Calculated properties

With TPSS, we obtain for orthorhombic ordered NbAs0.5P0.5 (Imm2, no. 44) ((001) biaxial strain, ε = -0.8%) a DOS within ~0.2 eV of E_F of 0.169 states/eV per atom.

With HSE06@PBE, we obtain for rhombohedral MoSTe (R3m, no. 160) ((0001) biaxial strain, ε = -2.4%) a theoretical band-gap energy of 1.0 eV.

With PET-OMAD-S+D3(BJ) (machine-learned potential), we obtain for monoclinic Cd3Bi2S2Cl8 (C2/m, no. 12) (remark: without LO-TO splitting) a highest optical phonon frequency at Γ of 355 cm⁻¹.

With LAK, we obtain for TiPtSi4 (R-3m) a DOS within ~0.2 eV of E_F of 0.339 states/eV per atom.

With PET-OMAD-S (machine-learned potential), we obtain for cubic ordered Sc0.75Ga0.25N (Pm-3m, no. 221) (fixed Sc3InN4 cell) a bulk modulus K of 156 GPa.

Calculations on tetragonal Ba2PbSnO6 (P4/mmm, no. 123) with DFT-PBEsol (remark: doubtful) yield a DOS within ~0.2 eV of E_F of 0.054 states/eV per atom.

With DFT-PBEsol, we obtain for SiO2 (P6222) (-2.4% uniaxial strain along [1-100]) an electron effective mass of 0.52 m₀. Measurements on SiO2 (amorphous) find an electron mass of 0.5 m_e (film, tunnelling effective mass, thermally grown thin oxide, Fowler-Nordheim tunnelling).

With DFT-r2SCAN, we obtain for antiperovskite Fe3NiN a magnetization M of 1.7 μB per atom. Measurements on Fe3NiN (Pm-3m) find a saturation moment per atom of 1.43 μB (powder).

With PBEsol+U, we obtain for corundum V2O3 (R-3c) a highest spin moment of any atom of 1.840 Bohr magnetons. Experimentally, V2O3 (R-3c) has an ordered moment of 1.2 μB (for V).

With DFT (LDA), we obtain for rhombohedral Ge5Si9 (R3m, no. 160) (-1.5% [0001] uniaxial strain) a harmonic average of the effective mass of holes over crystal directions of 0.174 m₀, a ΔE vs. the undeformed cell of 2.495 meV atom⁻¹ and an axial stress under uniaxial loading (tensile positive) of -2.588 GPa.

With DFT-r2SCAN, we obtain for trigonal MoSiC2 (P3m1, no. 156) a DOS within ~0.2 eV of E_F of 0.400 states/eV per atom, a shear modulus (VRH average) of 90.91 GPa, a VRH Young's modulus of 240.9 GPa, a c11 of 356.4 GPa, a c12 of 152.3 GPa and a c13 of 145.2 GPa.

With DFT-PBE, we obtain for NbP (I41md) a lowest q = 0 optical phonon frequency ν_opt (minus sign if imaginary) of 179.7 cm⁻¹.

Calculations on a two-dimensional structure of SnSb2Te4 with HSE06@PBE yield a theoretical E_g (direct) of 0.926 eV.

With DFT-r2SCAN, we obtain for TaMo7 (C2/m) (at 4 GPa) a theoretical band-gap energy of 0.0 eV.

With PET-OMat-S (machine-learned potential), we obtain for orthorhombic ordered AlAs0.125P0.125Sb0.75 (Amm2, no. 38) (+3.6% shear, axes [001] and [100]) a ΔE vs. the undeformed cell of 4.405 meV atom⁻¹ and a stress in shear of 1.419 GPa.

Calculations on ZrS2 (Pca21) with PET-OMAD-S (machine-learned potential) yield a volume of 19 Å^3/atom.

With MACE-MPA-0 (machine-learned potential), we obtain for cubic CuRh2Se4 (Fd-3m, no. 227) ((001) biaxial strain, ε = +1.6%) a volume of 21 Å^3/atom.

With r2SCAN+rVV10, we obtain for CdGeO2 (P4mm) a volume of 14 Å^3/atom.

With DFT-PBEsol, we obtain for tetragonal BaYAs (I4/mmm, no. 139) a lowest q = 0 optical phonon frequency ν_opt (minus sign if imaginary) of -41.49 cm⁻¹.

With PET-MAD-S 1.6 (machine-learned potential), we obtain for monoclinic HfZr6CN6 (Cm, no. 8) a formation enthalpy of -1.9 eV atom⁻¹.

With DFT-PBEsol, we obtain for orthorhombic ordered NiGe0.5Si0.5 (Pmc2_1, no. 26) ((010) biaxial strain, ε = +1%) a DOS within ~0.2 eV of E_F of 0.269 states/eV per atom, a ΔE vs. the undeformed cell of 1.997 meV atom⁻¹ and a mean in-plane normal stress in the tension-positive convention of 2.518 GPa.

With r2SCAN+rVV10, we obtain for Pb6C5Ge (P3m1) a formation enthalpy of 1.3 eV atom⁻¹.

Calculations on hexagonal ordered W0.5Mo0.5SeTe (P-6m2, no. 187) with LAK yield an electron effective mass of 0.46 m₀.

With MACE-MPA-0 (machine-learned potential), we obtain for tetragonal KLaSn2O6 (P4/mmm, no. 123) a c44 of 72.85 GPa, a ν_VRH of 0.266, a longitudinal sound velocity v_l (polycrystalline) of 6.463 km/s, a polycrystalline transverse sound velocity of 3.652 km/s and a Debye temperature Θ_D from the average sound velocity of 504.0 K.

With SevenNet-l3i5+D3(BJ) (machine-learned potential), we obtain for tetragonal ScTaO4 (P-4m2, no. 115) (remark: without LO-TO splitting) a highest optical phonon frequency at Γ of 687 cm⁻¹.

With DFT-PBE, we obtain for rhombohedral MgZn6Se7 (R3m, no. 160) ((0001) biaxial strain, ε = -0.8%) a volume of 24 Å^3/atom.

With PET-OMAD-S (machine-learned potential), we obtain for orthorhombic PtPdGe2 (Pmc2_1, no. 26) (+1% [001] uniaxial strain) a volume of 16 Å^3/atom.

With rev-vdW-DF2, we obtain for tetragonal MoAs2 (I4/mmm, no. 139) a volume of 17 Å^3/atom. Measurements on MoAs2 (C2) find a volume of 16.77 Å³/atom (diffraction).

Calculations on monoclinic ordered Sn0.5Si0.5O2 (C2/c, no. 15) with DFT-PBEsol yield a mean Sn-site bond distance (CN = 4) of 1.920 angstrom.

With rev-vdW-DF2, we obtain for monoclinic ordered GeS0.25Se0.5Te0.25 (Pm, no. 6) (+2.25% shear, axes [100] and [010]) an avg. NN distance r_NN of 2.556 angstrom, a shortest Se nearest-neighbour distance of 2.579 angstrom and a longest Se–X distance (X = first-shell neighbor) of 2.623 angstrom.

With DFT-PBE, we obtain for tetragonal Ag2CuAl (P4/mmm, no. 123) (at 16 GPa) a DOS within ~0.2 eV of E_F of 0.272 states/eV per atom and an average Fermi velocity of 11.18 10⁵ m/s.

Calculations on B2 AuMg with SCAN yield a DOS within ~0.2 eV of E_F of 0.265 states/eV per atom.